Computed values

[DD-RSH-CAM+SOC] BaSnF6 [R-3m, rhombohedral]: computed minimum direct energy gap = 11.86 eV
[PBEsol] La6GaFeO2 [Fm-3m, cubic] (remark: not the ground state): bulk modulus B_0 = 73 GPa
[r2SCAN] Ca2LaNbO6 [R3, rhombohedral], P = 4 GPa: V/N = 13.9 A^3/atom
[PBEsol on HSE06 bands with spin–orbit coupling] BeZn3S4 [I-42m, tetragonal]: electron mobility (directional average, 300 K) = 357.8 cm2/V·s, μ_e in the basal plane at room temperature = 363.6 cm2/V·s, 300 K electron mobility along the crystallographic c-axis = 346.2 cm2/V·s, orientation-averaged mobility of holes at room temperature = 46.02 cm2/V·s, basal-plane hole mobility at room temperature = 46.91 cm2/V·s, hole mobility along the c axis at room temperature = 44.25 cm2/V·s
[PET-OMAD-S (machine-learned potential)] TeO2 [Fdd2], at 5 GPa (remark: doubtful: it relaxed to a cell whose proportions differ from the given one's by over 8%): V/N = 13.8 A^3/atom; vs experiment: TeO2 (P41212) at ambient pressure: volume 14.66 Å³/atom (diffraction)
[r2SCAN] Cd2Hg3Zn3S8 [P3m1, trigonal]: E_f = -0.63 eV/atom
[r2SCAN+rVV10] SnGeO4 [P-42_1m, tetragonal]: E_f = -1.89 eV/atom
[r2SCAN+D3(BJ)] BeCdSeTe [Pmm2, orthorhombic], +1.5% biaxial strain in (100), no Poisson relaxation: computed bandgap = 1.32 eV